Calculated properties

LDA (VWN) run on monoclinic Ge3Hf2SiTa6 (space group No. 5) finished: near-Fermi-level density of states (DOS, window half-width ≈ 0.4 eV) = 0.583 states/eV per atom
DFT (PBEsol) run on monoclinic BaO6PbTi2 (space group No. 8) (remark: doubtful: it relaxed to a cell whose proportions differ from the given one's by over 8%) finished: volume = 12.6 A^3/atom
DFT (PBEsol) run on orthorhombic Al5AsGaP5 (space group No. 25) finished: volume = 20.8 A^3/atom
r2SCAN meta-GGA run on hexagonal Al3Fe2RhZr3 (space group No. 189) finished: near-Fermi-level density of states (DOS, window half-width ≈ 0.2 eV) = 0.721 states/eV per atom, G_VRH = 58.01 GPa, modulus of elasticity (Hill average) = 154.5 GPa, C11 = 224.9 GPa, C12 = 104.2 GPa, C13 = 135.1 GPa
PET-OMat-S (machine-learned potential) run on monoclinic Nb3Pd2Si4Ta (space group No. 8) finished: volume = 15.5 A^3/atom
PBEsol+DMFT run on tetragonal Al5IrNi3Ru (space group No. 99) finished: largest long-lived d-shell local moment in the paramagnetic state = 0.079 μB, largest instantaneous d-shell magnetic moment = 1.352 μB, quasiparticle mass renormalisation = 1.164
GAM run on hexagonal CIn2N2O2 (space group No. 194) (remark: doubtful) finished: directionally averaged hole effective mass (harmonic mean) = 1.629 m0
HSE06 hybrid DFT run on okayamalite (B2Ca2O7Si), +2% uniaxial strain along [100] finished: computed direct band gap = 7.727 eV
TM run on tetragonal AuCdGe2Sr (space group No. 119) finished: computed VBM–CBM gap = 0.00 eV
r2SCAN meta-GGA run on tetragonal Ba2H2Se (space group No. 139) (remark: doubtful) finished: directionally averaged hole effective mass (harmonic mean) = 2.374 m0
OFR2 run on monoclinic Co2MoNiSi5 (space group No. 8), -0.5% uniaxial strain along [001] finished: computed VBM–CBM gap = 0.00 eV
SOGGA run on monoclinic tantalum diarsenide (space group No. 12), +3% uniaxial strain along [010] finished: strain-induced change in total energy = 9.529 meV atom⁻¹, σ (uniaxial, tension positive) = 5.699 GPa
r2SCAN meta-GGA run on monoclinic Bi3La4Te (space group No. 13), +0.5% biaxial strain in the (100) plane finished: volume = 36.4 A^3/atom
WC run on B2 RuTi (space group No. 221), -0.5% uniaxial strain along [111] finished: volume = 14.3 A^3/atom; vs experimental value: unstrained RuTi (Pm-3m): volume 14.47 Å³/atom (diffraction)
r2SCAN meta-GGA run on trigonal C4Mo2SiZr (space group No. 156) finished: lattice parameter a = 3.431 Å, cell parameter along the c axis = 10.14 Å, mass per unit volume = 5.772 g/cm3, nearest-neighbor distance averaged over all atoms = 1.985 Å, shortest bond length from Zr to its first coordination sphere = 2.137 Å, maximum distance from Zr to its first-shell neighbors = 2.359 Å
HSE06+D3(BJ) run on monoclinic C2H4N4 (space group No. 14) finished: volume = 10.5 A^3/atom; vs experimental value: volume 10.23 Å³/atom (200 K, diffraction)
HSE06 hybrid DFT run on trigonal NbS2Se6Sn3 (space group No. 156) (remark: doubtful: it includes the strain energy of another functional's geometry) finished: enthalpy of formation = -0.49 eV/atom
MS2 run on rhombohedral H6RhY (space group No. 166) finished: directionally averaged hole effective mass (harmonic mean) = 0.296 m0
PET-OMat-S (machine-learned potential) run on orthorhombic STi2Zr (space group No. 63) finished: lowest zone-center optical phonon frequency (negative if imaginary) = 121.6 cm^-1
r2SCAN meta-GGA run on tetragonal CoIr4Zr5 (space group No. 123) finished: magnetic moment = 0.11 μB/atom
DFT (PBEsol) run on orthorhombic Ag2BiScSe4 (space group No. 38) finished: absorption edge at α = 10 μm⁻¹ = 1.575 eV, R(589 nm) = 39.58 %, optical constant n at 589 nm = 4.044, Im(ñ) at 589 nm = 1.154, optical constant n at 193 nm = 1.476, Im(ñ) at 193 nm = 1.544
DFT (PBEsol) run on orthorhombic CuNZr3 (space group No. 63) finished: θD from elastic constants = 421.4 K
HISS run on orthorhombic Nb3W3Zr2 (space group No. 71) finished: near-Fermi-level density of states (DOS, window half-width ≈ 0.2 eV) = 0.685 states/eV per atom
DFT-LDA run on rhombohedral BiInSe3 (space group No. 160) finished: volume = 26.2 A^3/atom